When amorphous Ta50N32O18 with one added Cu atom (optimized from starting points in the largest free-volume pockets, avg. over sites) is calculated with DFT-r2SCAN (remark: a learned potential made the glass), the Cu Bader charge in the transition state for the lowest-barrier migration hop is 0.29 e, the Cu Bader volume in the transition state for the lowest-barrier migration hop is 14.0 Å³, the Cu magnetic moment at the saddle point of the easiest hop is 0.0 Bohr magnetons and the d_NN(Cu) at the saddle point of the lowest-barrier hop is 2.06 Å.

We ran HSE06 (relaxed in HSE06) on Cl on O's site in amorphous InGaZnO4 of low density (4.75 g/cm³) (at an O site originally bonded to Ga at 1.88 Å, Zn at 2.01 Å, In at 2.26 Å, In at 2.45 Å, Fermi level at the conduction band minimum, against ½Cl2 and ½O2) (remark: a learned potential made the glass; not checked against measurements; one site in one model) and found that its formation energy in charge state +1 is 1.96 eV and its formation energy in charge state -1 is 1.72 eV.

When the gas-phase ion-pair formation e⁻ + AlCl(NCO) → Al(NCO)⁺ + Cl⁻ + e⁻ is calculated with B2GP-PLYP-D3(BJ)//ωB97X-D3(BJ) (remark: not checked against measurements), the thermochemical reaction threshold ΔE(0 K) is 8.57 eV.

We ran HSE06 ΔSCF on r2SCAN+rVV10 geometries on a C atom (in C5H7O2; bonded to O and 2 C; one of 2 alike) of reacted acetylacetone (enol) (split into C5H7O2 (on Mg) and H (on O)) on MgO(100) (clean surface) (0.71 nm⁻² coverage) (remark: not checked against measurements; other products may be lower; less sure, as electrons probably drifted into a level that the hole pulls down) and found that its C 1s XPS chemical shift with respect to the C atom of gaseous acetylacetone that is bonded to O and 2 C and lies 1.31, 1.38 and 1.49 Å from its non-hydrogen neighbours is -1.70 eV.

We ran PBEsol on rescaled r2SCAN geometries on a free-standing 1.05 nm thick (110) film of RuAl [Pm-3m] (5 atomic layers, with 7.9 F atoms/nm² adsorbed in an ordered layer on the top face) (remark: functionals differ widely on its moments) and found that its N(E_F) per atom of the conductor is 1.01 states/(eV atom).

When a vacancy of C next to a vacancy of Si in 4H-SiC [P63mc] (on the hexagonal site of C and the quasi-cubic site of Si, net spin 0 μB at charge -2 and 1 μB at charge -3) is calculated with DFT-HSE06 (remark: such energies were too low in their lab check), the optical ionization energy (vertical) for electron detrapping from charge -3 is 0.56 eV and the vertical transition energy for radiative hole capture, initial charge state -3 is 2.58 eV.

We ran PBEsol at r2SCAN's lattice on the P_Si–Hf_Si center in β-Si3N4 [P6_3/m] (net charge -1, C1 with pseudo-Cs symmetry) (remark: the structure may be metastable in r2SCAN) and found that its shortest P–N bond length at the defect is 1.626 Å.

When the etch step (*Ge)2GeF2 + HCl(g) → (*Ge)GeClF2 + *GeH (HCl breaking the Ge-Ge back bond; once the site has reacted with 1 HF) on (2×1) Ge(100) with one hydrogen atom chemisorbed on each atom of the surface dimers (periodic slab with a lateral area of 1.28 nm²) is calculated with r2SCAN+rVV10 (remark: this method missed its lab check on barriers), the activation barrier relative to the adsorbed reactants is 1.78 eV, the relative TS energy (separated reactants = 0) is 1.47 eV and the backward barrier is 1.70 eV.

We ran r2SCAN ΔSCF on r2SCAN+rVV10 geometries on an N atom (in C6H16HfN2; bonded to 2 C and Hf) of reacted Hf(NEtMe)4 (split into C6H16HfN2 (on O and Si) and 2 × C3H8N (on Si)) on SiO2 (amorphous, dried, strained and exposed Si, free OH: 1.4/nm²) (0.69 nm⁻² coverage) (remark: not checked against measurements; one small patch, and a learned potential made the glass; the surface is metastable, as it has a lower form; other products may be lower) and found that its N 1s BE shift with respect to N attached to 2 C and one Hf in gas-phase tetrakis(ethylmethylamino)hafnium is 0.47 eV, its N 1s initial-state shift vs. N bonded to 2 C and Hf in TEMAHf vapor is 0.96 eV and its final-state component of ΔBE(N 1s) vs. N bound to 2 C and Hf in Hf(NEtMe)4(g) is -0.49 eV.

We ran r2SCAN+rVV10 on polar Pca2₁ Hf0.5Zr0.5O2 containing Gd on 12.5% of cation sites together with compensating O-site vacancies on 3.12% of O sites (single-domain (001) epitaxial film at 0% in-plane biaxial strain, single Hf14Zr14Gd4O62 SQS, 1 ∥ long axis, 3 ∥ polarization defined relative to the fluorite phase) and found that its clamped-ion contribution to the piezoelectric constant e33 is 0.51 C m⁻², its e33, ionic part is -1.38 C m⁻² and its clamped-ion elastic stiffness constant c33 is 419 GPa.

We ran DFT-HSE06 on a vacancy of O next to a vacancy of O in HfZrO4 [Pc] (polar orthorhombic phase, Hf and Zr in alternate (001) planes, charge -1, spin 1/2, on the O site with 2 Hf and 2 Zr at a mean 2.19 Å and the O site with 2 Hf and 2 Zr at a mean 2.19 Å, about C1 symmetry, nucleus: Zr with 6 O at 2.09 to 2.33 Å, 3.44 Å from the atom with the most spin) (remark: not checked against measurements; this charge is never the stable one) and found that its quadrupolar coupling constant of ⁹¹Zr is -21.5 MHz and its quadrupole asymmetry parameter is 0.36.

When wurtzite AlN co-doped with Zn (12.5% of cation sites) and Ti (12.5% of cation sites) (σ = 0, monodomain, single SQS configuration, Al36Zn6Ti6N48) is calculated with DFT-HSE06 (remark: not checked against measurements), the elastic constant C11 is 356 GPa, the elastic constant C12 is 144 GPa, the elastic constant C13 is 120 GPa, the elastic constant C33 is 302 GPa and the elastic constant C44 is 105 GPa.

We ran ωB97X-D3(BJ) on gaseous SO2Br⁺ (singlet, rearranged, cation of: bromodioxosulfur) and found that its Hirshfeld atomic charge of S is 0.75 e, its Hirshfeld q_min(O) is -0.07 e, its Hirshfeld charge of the most positive oxygen atom is -0.06 e and its Hirshfeld atomic charge of Br is 0.38 e.

We ran transition-state theory on r2SCAN+rVV10 on the reaction NH2* + H* → NH3(g) (recombinative desorption) at two neighbouring top atoms (Al-NH2 and Ga-H) on H-precovered GaN(0001), reaction site excepted (θ(H) = 3/4, in-plane cell area 1.05 nm²) (remark: this method missed its lab check on barriers; the products lie above the transition state) and found that its log10[k(700 °C)/s⁻¹] is 5.6, its log10[k(900 °C)/s⁻¹] is 6.8 and its log10[k(1100 °C)/s⁻¹] is 7.7.

We ran PBE0-D3(BJ) on the gas-phase reaction Fe(iPr-amd)3 + H2O → Fe(OH)(iPr-amd)2 + HiPr-amd (iPr-amd: N,N'-diisopropylacetamidinato) (remark: a ground state's spin is unsure) and found that its transition-state imaginary wavenumber (magnitude) is 969 cm⁻¹, its O-H distance of the breaking bond at the TS is 1.216 Å, its Fe-N distance of the breaking bond at the TS is 2.929 Å, its N-H distance of the forming bond at the TS is 1.262 Å and its Fe-O distance of the forming bond at the TS is 1.949 Å.

We ran optB88-vdW//r2SCAN+rVV10 on the reaction Hf(NEtMe)4 → C12H31HfN4* + H* (by C-H scission, with the H going to the surface's N; Hf(NEtMe)4 = tetrakis(ethylmethylamido)hafnium) on bare TiN(100) (1.16 nm² cell) (remark: r2SCAN+rVV10 missed its lab check on barriers; crowded by its periodic images) and found that its activation energy from the adsorbed state is 1.30 eV and its E_TS − E(separated reactants) is -1.38 eV.

We ran PBE0-D3(BJ)//ωB97X-D3(BJ) on gaseous ZnMe(hmds) (name: (bis(trimethylsilyl)amido)(methyl)zinc) (remark: not checked against measurements) and found that its vertical ionization energy is 8.10 eV and its IE_ad is 7.72 eV.

We ran ωB97X-D3(BJ) on gaseous Rh(EtCp)(CO)⁻ (doublet, anion of: carbonyl(ethylcyclopentadienyl)rhodium) and found that its zero point energy (ZPE) is 3.994 eV.

When an In atom (bonded to 6 O; 3.59 Å from the defect) at an O vacancy holding two H (charge +2; as one H on metal and a hydroxyl; the missing O was bonded to 1 In and 2 Ga; nearest metals Ga at 2.0 Å, In at 2.0 Å, Ga at 2.5 Å, Zn at 3.5 Å and Ga at 3.5 Å) in amorphous phase of In-Ga-Zn-O with 2:3:1 cation stoichiometry is calculated with DFT-r2SCAN (remark: not checked against measurements; a learned potential made the glass; without the cell's charged background, about 0.2 eV higher per unit of positive charge; with the core hole its sign may differ), the initial-state In 1s core-level binding energy shift relative to the In average in the defect-free film is -0.13 eV and the initial-state ΔBE(In 1s) vs. the same atom without the defect is -0.07 eV.

When the Ta-C pair (Ta on Cu's site and interstitial C) in Cu [Fm-3m] (108-site supercell) is calculated with DFT-r2SCAN (remark: not checked against measurements), the E_b of the most stable configuration found (E_b > 0 for attraction) is 0.912 eV.

We ran DFT-PBEsol on the (501) face of NiAl [Pm-3m] (unreconstructed stepped surface with Al-terminated (100) terraces, edge termination favoured by PBEsol at midpoint chemical potentials, minimum coordination number 8 (on Al), Al-deficient by 0.5 atoms per period vs. bulk and terraces) (remark: not checked against measurements) and found that its electron work function is 4.2 eV. Experimentally, NiAl (CsCl structure (B2), Pm-3m) has a work function of 4.81 eV ((110) face, photoemission low-energy cutoff).

We ran DFT-r2SCAN on an interstitial indium impurity in amorphous hydrogenated carbon (a-C:H, 36% H) (total charge +1, sample mean over the set of cells) (remark: the glass is a bond-switching model) and found that its atoms-in-molecules charge of In in the pre-migration state is 0.72 e, its N↑ − N↓ in the initial state of migration is 0 Bohr magnetons, its distance between In and the closest neighboring atom in the initial configuration for migration is 2.61 Å and its distortion energy of the amorphous matrix in the initial state of migration is 0.11 eV.

When gaseous CF2CFCF2⁺ (singlet, cation of: pentafluoroallyl radical) is calculated with ωB97X-D3(BJ), the zero point energy (ZPE) is 0.883 eV, the harmonic wavenumber of the lowest-frequency vibration is 115 cm⁻¹ and the highest harmonic frequency is 1708 cm⁻¹.

When the surface reaction N2H4(ad) → NH2NH(ad) + H(ad) on ethylbenzene-modified Ru(0001) (1.3 molecules nm⁻²) (1.59 nm² cell, PhEt: ethylbenzene) is calculated with r2SCAN+rVV10//rev-vdW-DF2 (remark: the same calculation in rev-vdW-DF2 missed its lab check on clean surfaces' barriers; the clean surface's cell may differ in width), the E_TS(covered) − E_TS(clean), both relative to the gas phase is 0.38 eV.

When the isolated neutral V–Rb diatomic system (collision: head-on, energy: CM frame, electronic state: lowest found) is calculated with scalar-relativistic PBE0 (remark: not checked against measurements), the minimum internuclear distance at a collision energy of 1000 eV is 0.565 Å and the minimum internuclear distance at a collision energy of 3000 eV is 0.3897 Å.

We ran PBE0-D3(BJ) on the gas-phase reaction Co(mmp)3 → Co(mmp)2 + mmp (mmp: 1-methoxy-2-methyl-2-propoxo) (remark: not checked against measurements; a ground state's spin is unsure) and found that its bond-breaking enthalpy at 298 K is 181.5 kJ mol⁻¹ and its entropy of reaction at 298 K and 1 bar is 215 J/(mol K).

We ran rev-vdW-DF2 on an adlayer of AlCl on Co(0001) (0.85 nm² cell) (remark: not checked against measurements; at best metastable in rev-vdW-DF2; a forced packing, past saturation) and found that its average adsorption energy per adsorbate at a coverage of 12.9 nm⁻² (negative if bound) is -1.83 eV.

When Sb on Ta's site in ferroelectric LiTaO3 [R3c] is calculated with r2SCAN with HSE06 band edges (remark: the host's gap is unsure), the ε(0/2-) − E_v is 4.46 eV and the E_c − ε(0/2-) is 0.98 eV.

We ran rev-vdW-DF2 on CH3CH(CH3)NCHCHO* + O* → CH3CH(CH3)NCHCO* + OH* on Ni(111) and found that its length of the breaking C-H bond in the transition state is 1.46 Å, its length of the forming H-O bond in the transition state is 1.31 Å, its abs(ν_imag) at the TS, rigid slab is 1602 cm⁻¹, its net adsorbate charge at the transition state from Bader analysis is -1.48 e and its ZPVE correction to the forward barrier height is -0.17 eV.

We ran r2SCAN with HSE06 band edges on Zn_Zr in ZrO2 [P4_2/nmc] (remark: the host's gap may be too narrow; the carriers probably lie mostly on the host's atoms) and found that its ε(3+/0) − E_v is 0.95 eV, its E_c − ε(3+/0) is 4.76 eV, its ε(0/2-) − E_v is 1.50 eV and its E_c − ε(0/2-) is 4.21 eV.

We ran B2GP-PLYP-D3(BJ)//ωB97X-D3(BJ) on the gas-phase dissociation SeMe(SMe) → SeMe + SMe (remark: not checked against measurements) and found that its energy required to break the bond at T = 0 K is 2.34 eV.

When the gas-phase electron-impact dissociative ionization WHCl4 + e⁻ → Cl⁺ + WHCl3 + 2e⁻ is calculated with ωB97M-V//ωB97X-D3(BJ) (remark: not checked against measurements), the thermochemical reaction threshold ΔE(0 K) is 15.79 eV.